{"compound": "FeCo₂Ni₃", "space_group": "C2/m, monoclinic", "method": "WC", "density of states at the Fermi level [states/eV per atom]": 1.049, "spin polarisation near the Fermi level [%]": -71.23, "largest spin moment on one atom [μB]": 2.647}
{"compound": "TaSiC₂", "space_group": "P3m1, trigonal", "method": "PET-OMat-S (machine-learned potential)", "bulk modulus [GPa]": 194}
{"compound": "TaFe₂B₄", "space_group": "Immm, orthorhombic", "method": "PET-OMat-S (machine-learned potential)", "lowest optical phonon at the zone centre (negative if imaginary) [cm⁻¹]": 174.7}
{"compound": "Ta₂NbCN₂", "space_group": "Pm, monoclinic", "method": "DFT-PBEsol", "density of states within about 0.2 eV of the Fermi level [states/eV per atom]": 0.228}
{"compound": "Ag2MnSn2F14", "space_group": "C2/m", "method": "PBE+U", "lattice constant a [Å]": 9.184, "lattice constant b [Å]": 6.743, "lattice constant c [Å]": 9.309, "β of the conventional cell [°]": 90.70}
{"compound": "ordered Na₀.₅Li₀.₅S", "space_group": "P6₃/mmc, hexagonal", "method": "PET-OMat-S (machine-learned potential)", "remark": "without LO-TO splitting", "top optical phonon [cm⁻¹]": 405}
{"compound": "SmPtGa₃", "space_group": "I4̄m2, tetragonal", "method": "DFT-PBEsol", "remark": "not the ground state", "density of states within about 0.2 eV of the Fermi level [states/eV per atom]": 2.130, "spin polarisation near the Fermi level [%]": 78.86, "largest spin moment on one atom [μB]": 5.574}
{"compound": "EuZrPd₄As₂", "space_group": "R3̄m, rhombohedral", "system": "2 GPa", "method": "DFT-PBEsol", "largest spin moment on one atom [μB]": 6.468}
{"compound": "CoNi₆O₈", "space_group": "I4/mmm, tetragonal", "method": "PBE+U", "energy of formation [eV per atom]": -1.21}
{"compound": "SnSi₂C₃", "space_group": "P3m1, trigonal", "method": "r²SCAN+rVV10", "volume [Å³ per atom]": 12.6}
{"compound": "CaAu₂Si₂", "space_group": "I4/mmm, tetragonal", "system": "at the lattice parameters of LaAu₂Si₂", "method": "MS2", "density of states within about 0.2 eV of the Fermi level [states/eV per atom]": 0.274}
{"compound": "ordered Ti₀.₈Zr₀.₂N", "space_group": "Immm, orthorhombic", "method": "r²SCAN+rVV10", "density of states within about 0.2 eV of the Fermi level [states/eV per atom]": 0.407}
{"compound": "Li₂CrF₆", "space_group": "P4₂/mnm, tetragonal", "system": "[001] axis strained uniaxially by +0.5%", "method": "vdW-DF-C09", "largest spin moment on one atom [μB]": 1.836}
{"compound": "HgZnTe2", "space_group": "R3m", "method": "PBE+D3(BJ)+U", "volume [Å³ per atom]": 31.4}
{"compound": "CaMnOS", "space_group": "Pmmm, orthorhombic", "method": "MACE-MPA-0 (machine-learned potential)", "remark": "without LO-TO splitting", "top optical phonon [cm⁻¹]": 391}
{"compound": "Ni₃Ag₃Sn₂", "space_group": "Pmm2, orthorhombic", "system": "[001] axis strained uniaxially by +1.6%", "method": "DFT-PBE", "lattice constant a [Å]": 4.427, "lattice constant b [Å]": 5.660, "lattice constant c [Å]": 5.203, "density [g/cm³]": 9.390, "mean distance to the nearest neighbour [Å]": 2.681, "shortest distance from Ni to its first shell of neighbours [Å]": 2.627}
{"compound": "delafossite ScCuO2", "space_group": "R-3m", "method": "GW (G₀W₀@PBE)", "calculated smallest direct gap [eV]": 3.630, "experimental value": "optical gap 3.88 eV (3-layer polytype, powder, UV-vis absorption spectra)"}
{"compound": "ordered Co₂Ge₀.₅Si₀.₅", "space_group": "P6̄m2, hexagonal", "system": "6 GPa", "method": "DFT-PBE", "volume [Å³ per atom]": 11.0}
{"compound": "Pb2SnTiO6", "space_group": "P4mm", "method": "DFT-PBE", "energy of formation [eV per atom]": -1.80}
{"compound": "CuPbP₂", "space_group": "I4̄2d, tetragonal", "method": "DFT-PBE", "density of states within about 0.2 eV of the Fermi level [states/eV per atom]": 0.515}
{"compound": "BAlP₂", "space_group": "P4̄m2, tetragonal", "method": "PET-OMat-S (machine-learned potential)", "volume [Å³ per atom]": 16.0}
{"compound": "Sr2RuNbO6", "space_group": "P4/mmm", "method": "PBEsol+U", "density of states within about 0.2 eV of the Fermi level [states/eV per atom]": 0.280, "spin polarisation near the Fermi level [%]": -4.72, "largest spin moment on one atom [μB]": 0.547}
{"compound": "awaruite (Ni₃Fe)", "method": "LAK", "volume [Å³ per atom]": 11.5, "experimental value": "volume 11.14 Å³/atom (diffraction)"}
{"compound": "Na₂ZnSiO₄", "space_group": "Pc, monoclinic", "system": "+2.4% isotropic strain within the (001) plane", "method": "DFT-r2SCAN", "energy relative to the unstrained cell [meV/atom]": 3.296, "mean in-plane stress, positive in tension [GPa]": 1.952}
{"compound": "GdYBr6", "system": "sheet, +0.5% biaxial strain in its plane", "method": "DFT-PBE", "ionization potential [eV]": 7.56}
{"compound": "ordered Ga₀.₇₅Al₀.₂₅N", "space_group": "P4̄3m, cubic", "system": "biaxially strained by +2% in the (001) plane, cell otherwise fixed", "method": "GFN1-xTB (tight binding)", "energy relative to the unstrained cell [meV/atom]": 6.671, "mean in-plane stress, positive in tension [GPa]": 3.960}
{"compound": "β-Si₃N₄", "system": "+2.25% isotropic strain within the (0001) plane", "method": "DFT-PBEsol", "lattice constant a [Å]": 7.805, "lattice constant c [Å]": 2.886, "density [g/cm³]": 3.060, "mean distance to the nearest neighbour [Å]": 1.754, "shortest distance from Si to its first shell of neighbours [Å]": 1.752, "longest distance from Si to its first shell of neighbours [Å]": 1.770, "experimental value": "unstrained Si3N4 (β, P63/m): a = 7.608, c = 2.91 Å, density 3.19 g/cm³ (x-ray diffraction)"}
{"compound": "ordered In₀.₅Ga₀.₅N", "space_group": "P3m1, trigonal", "system": "[11̄00] axis strained by +2.4%, remaining dimensions unchanged", "method": "DFT-PBE", "energy relative to the unstrained cell [meV/atom]": 5.430, "uniaxial stress, positive in tension [GPa]": 5.312}
{"compound": "ordered Ge₀.₅Si₀.₅OS", "space_group": "C2, monoclinic", "method": "HSE06@PBE", "calculated band gap [eV]": 3.57}
{"compound": "MoSe₂", "system": "isolated sheet", "method": "DFT (LDA)", "work function [eV]": 5.25}
{"compound": "Sn", "space_group": "Pm3̄m, cubic", "method": "DFT-PBEsol", "volume [Å³ per atom]": 28.0, "experimental value": "Sn (I41/amd): volume 27.06 Å³/atom (298 K, diffraction)"}
{"compound": "In2AlP2As", "space_group": "I-4m2", "method": "MACE-MPA-0 (machine-learned potential)", "remark": "without LO-TO splitting", "top optical phonon [cm⁻¹]": 378}